Formula  Space group  Functional  ΔE_f [eV atom⁻¹]  measured
magnesium zirconium nitride (MgZrN₂)  P3m1, No. 156  r2SCAN meta-GGA  -1.52  -
TaV2C  Cmcm  r2SCAN meta-GGA  -0.44  -
Al₂GeTe  I4̄2d, No. 122  HSE06+D3  -0.20  -
rubidium manganese bromide (RbMnBr₃)  P6₃cm, No. 185  r²SCAN+U+rVV10  -1.58  -
barium palladium sulfide (BaPdS₂)  Cmcm, No. 63  HSE06 hybrid DFT  -1.44  -
Ti₂BC  Cmcm, No. 63  r2SCAN meta-GGA  -0.95  -
CuGa₃P₂Se₂  Fmm2, No. 42  r²SCAN+rVV10  -0.51  -
Cu-Ag compound Cu₆Ag  Immm, No. 71  r2SCAN meta-GGA  0.06  -
NOCl  P21/m  optB86b-vdW  -0.17  -
ordered Hf₀.₅Zr₀.₅N  P6₃/mmc, No. 194  r2SCAN meta-GGA  -1.99  -
kawazulite (Bi₂Te₂Se)  -  r²SCAN+D4  -0.35  formation enthalpy = -101.6 kJ/mol (powder, 298 K, EMF of concentration cells)
Zn3Sb2O8  P21/c  r²SCAN+rVV10  -1.50  -
bismuth oxide (BiO₂)  C2/c, No. 15  r²SCANh  -1.05  -
GeSeS  P2₁/c, No. 14  r2SCAN meta-GGA  -0.35  -
Sr-Bi compound Sr₅Bi₃  P6₃/mcm, No. 193  r²SCAN+rVV10  -1.10  -
CuAuTe₂Se₂  P2/c, No. 13  r²SCAN+rVV10  -0.08  -